{"compound": "AsVSe2Te2", "space_group": "P2/m", "method": "PBE+D3(BJ)", "mean atomic volume [Å3/atom]": 23.5}
{"compound": "PtGe2", "space_group": "Pnnm", "experiment": "volume = 17.39 Å³/atom (diffraction)", "method": "PET-MAD-S 1.6 (machine-learned potential)", "mean atomic volume [Å3/atom]": 17.8}
{"compound": "NbHf₂Zr", "space_group": "Pmm2, orthorhombic", "method": "PBE", "mean atomic volume [Å3/atom]": 21.5}
{"compound": "zinc-blende NbN", "space_group": "F-43m", "experiment": "NbN (Fm-3m): volume = 10.47 Å³/atom (diffraction)", "method": "PBEsol", "mean atomic volume [Å3/atom]": 13.2}
{"compound": "Sn₃ZrS₆Se₂", "space_group": "Cm, monoclinic", "method": "PBEsol", "mean atomic volume [Å3/atom]": 23.9}
{"compound": "bulk Janus 3R-MoSSe", "system": "at 1 GPa", "method": "LDA", "mean atomic volume [Å3/atom]": 17.8}
{"compound": "BaSi2", "space_group": "P6/mmm", "system": "at 1 GPa", "experiment": "BaSi2 (P6/mmm) at ambient pressure: volume = 26.87 Å³/atom (diffraction)", "method": "PBE", "mean atomic volume [Å3/atom]": 24.9}
{"compound": "Ga₂PdLi", "space_group": "Fm-3m, cubic", "experiment": "volume = 13.87 Å³/atom (diffraction)", "method": "vdW-DF2", "mean atomic volume [Å3/atom]": 17.2}
{"compound": "TiZrBa₂O₆", "space_group": "Pmm2, orthorhombic", "system": "at 3 GPa", "method": "rigid-ion Morse (force field)", "remark": "doubtful", "mean atomic volume [Å3/atom]": 13.6}
{"compound": "Co2GaAl", "space_group": "P4/mmm", "system": "+2% biaxial strain in the (110) plane", "method": "PET-MAD-S 1.6 (machine-learned potential)", "mean atomic volume [Å3/atom]": 11.7}
{"compound": "ScZn2", "space_group": "P6/mmm", "system": "at 3 GPa", "method": "vdW-DF-cx", "mean atomic volume [Å3/atom]": 16.1}
{"compound": "Cu2InAlO4", "space_group": "P-3m1", "method": "PBEsol", "mean atomic volume [Å3/atom]": 11.8}
{"compound": "PtZrPb₃Se₇", "space_group": "I4mm, tetragonal", "method": "PBE", "mean atomic volume [Å3/atom]": 28.8}
{"compound": "ordered Ge₀.₅Si₀.₅O₂", "space_group": "P321, trigonal", "system": "at 6 GPa", "method": "SCAN", "mean atomic volume [Å3/atom]": 14.8}
{"compound": "SnGe5", "space_group": "C2/m", "method": "r2SCAN", "mean atomic volume [Å3/atom]": 24.7}
{"compound": "ScYSi₂O₇", "space_group": "C2, monoclinic", "method": "PET-MAD-S 1.6+D3(BJ) (machine-learned potential)", "mean atomic volume [Å3/atom]": 12.1}
{"compound": "lead pyrophosphate", "space_group": "P2₁/c, monoclinic", "system": "biaxially strained by +4.5% in the (001) plane", "experiment": "unstrained Pb2P2O7 (P-1): volume = 13.86 Å³/atom (diffraction)", "method": "MACE-MPA-0 (machine-learned potential)", "mean atomic volume [Å3/atom]": 18.3}
{"compound": "VTlNa₄O₄", "space_group": "Pmmn, orthorhombic", "method": "PBE+U", "mean atomic volume [Å3/atom]": 16.9}
{"compound": "GaIn₂P₃", "space_group": "P3m1, trigonal", "method": "r2SCAN+D4", "mean atomic volume [Å3/atom]": 23.7}
{"compound": "diplatinum silicide", "space_group": "P-62m, hexagonal", "system": "biaxially strained by -2.4% in the (0001) plane", "experiment": "unstrained Pt2Si (I4/mmm): volume = 15.49 Å³/atom (diffraction)", "method": "PW91", "mean atomic volume [Å3/atom]": 14.8}
{"compound": "WMoSe4", "space_group": "Pmmn", "method": "GFN1-xTB (tight binding)", "mean atomic volume [Å3/atom]": 19.3}
{"compound": "SnCoCu₂Te₄", "space_group": "C2, monoclinic", "method": "PET-OMat-S (machine-learned potential)", "mean atomic volume [Å3/atom]": 28.2}
{"compound": "Zr₂TiHfS₈", "space_group": "I-42m, tetragonal", "method": "PBE", "mean atomic volume [Å3/atom]": 20.5}
{"compound": "AlBN2", "space_group": "P-4m2", "system": "+2% biaxial strain in the (100) plane", "method": "PET-OMAD-S+D3(BJ) (machine-learned potential)", "mean atomic volume [Å3/atom]": 8.2}